compound & symmetry & experimental value & theory & result \\
\hline
cubic CaZn13 & Fm-3c & - & DFT-r2SCAN & shortest Zn–Zn distance 2.51 angstrom; first-neighbor distance r(Ca–Zn) 3.49 angstrom \\
Be2C & Fm-3m & - & DFT-r2SCAN & dE_g/dP 2.5 meV/GPa; theoretical slope of Eg versus the natural logarithm of volume -0.53 eV; theoretical aV (lowest direct gap) -2.07 eV; bulk modulus (K) 207 GPa \\
cubic Mn-I boracite (Mn3B7O13I) & - & - & DFT-HSE06 & theoretical energy gap 5.5 eV \\
Cs3MgSn2Cl9 & P-3m1 & - & r2SCAN+rVV10 & effective mass of electrons 0.50 m_e \\
cubic Cr3B7O13Br & - & - & r2SCAN+U & average Bader charge of Cr 1.51 e; average Bader charge of B 2.43 e; average Bader charge of O -1.60 e; average Bader charge of Br -0.77 e \\
orthorhombic Y5Co5Ga & Cmcm & volume 19.80 Å³/atom (diffraction) & DFT-r2SCAN & cell volume per atom 20 Å³/atom \\
monoclinic PdAsSe & P21/c & - & DFT-r2SCAN & interband part of Im ε(ω) at a photon energy of 3 eV 14; interband part of Im ε(ω) at a photon energy of 5 eV 5.5 \\
C16H20CoMo6N6O22 & P-1 & - & r2SCAN+rVV10 & Co 3d orbital occupancy per atom 7.2; centroid of the occupied Co 3d PDOS (E_VBM = 0) -1.92 eV; Mo 4d orbital occupancy per atom 3.4; centroid of the occupied Mo 4d PDOS (E_VBM = 0) -5.46 eV; C 2p orbital occupancy per atom 2.6; centroid of the occupied C 2p PDOS (E_VBM = 0) -5.58 eV \\
Ag3CrF6 & R-3c & - & r2SCAN+U & effective DOS Nv (T = 300 K) 6.4e+20 cm^-3; energy offset ΔE to the next same-spin valence band 0.00 eV; energy offset to the valence-band maximum of the other spin channel 0.23 eV \\
FeNi2Au & I4/mmm & - & DFT-r2SCAN & real part of the dielectric function at 633 nm -13; imaginary part of the dielectric function at 633 nm 27 \\
tetragonal La2Ir4CuGe3 & P-4m2 & - & DFT-r2SCAN & L* (CIELAB colour) 77; a* 0.00; CIELAB yellow-blue coordinate b* 4; C* (CIELAB color) 4 \\
monoclinic Ag2Al2TeS3 & C2 & - & DFT-r2SCAN & electric field gradient (EFG) Vzz at silver nuclei 4.67 ×10²¹ V/m²; asymmetry parameter of the electric field gradient at Ag 0.38; electric field gradient (EFG) Vzz at aluminum nuclei 0.57 ×10²¹ V/m²; asymmetry parameter of the electric field gradient at Al 0.09; size of the Al NMR quadrupolar coupling CQ 2.01 MHz; highest zero-field quadrupole resonance frequency of the Al nuclei 0.601 MHz \\
Sc4NiPt3 & Pmmm & - & DFT-r2SCAN & reflectance trough wavelength 440 nm; minimum reflectance of the dip 23 % \\
Ta2NbGe6 & C222 & - & DFT-r2SCAN & σ_abs/V for a small spherical nanoparticle in water at λ = 400–700 nm 7.5 μm²/μm³; σ_abs/V for a small spherical nanoparticle in water at λ = 700–1350 nm 3.7 μm²/μm³ \\
trigonal WMo2Te4Se2 & P3m1 & - & DFT-HSE06 & theoretical energy gap 0.5 eV \\
triclinic Sb17S27 & P1 & - & r2SCAN+rVV10 & electronic density of states N(EF) with SO coupling 0.22 per eV per atom \\
Co5RhPt2 & I4mm & - & DFT-r2SCAN & Co-3d N(EF) per eV per Co atom 0.57; Rh-4d N(EF) per eV per Rh atom 0.30; Pt-5d N(EF) per eV per Pt atom 0.21 \\
monoclinic Rh2IrS6 & C2/m & - & DFT-r2SCAN & spectral extent of optical hyperbolicity 0.10 eV; mean imaginary dielectric constant ε₂ due to interband transitions at wavelengths of 800 to 2500 nm 12 \\
triclinic C10H6N6O3 & P-1 & - & r2SCAN+rVV10 & dE_g/dP -111 meV/GPa; theoretical slope of Eg versus the natural logarithm of volume 1.38 eV; theoretical aV (lowest direct gap) 1.10 eV; bulk modulus (K) 12.5 GPa \\
monoclinic GaVO2 & C2/m & - & r2SCAN+U & magnetization M 0.0 μB/atom \\
trigonal NaAgTiCl6 & P312 & - & r2SCAN+rVV10 & energy separation between the two highest valence bands 0.00 eV \\
monoclinic Mg2Ag2Au3 & C2/m & - & DFT-r2SCAN & ρ × λ (worst axis) 15.0 ×10⁻¹⁶ Ω m² \\
cubic Y12Ni6Pt & Im-3 & - & DFT-r2SCAN & theoretical energy gap 0.0 eV \\
HfPd6Al5 & Immm & - & DFT-r2SCAN & interband part of Im ε(ω) at a photon energy of 3 eV 8.3; interband part of Im ε(ω) at a photon energy of 5 eV 7.7 \\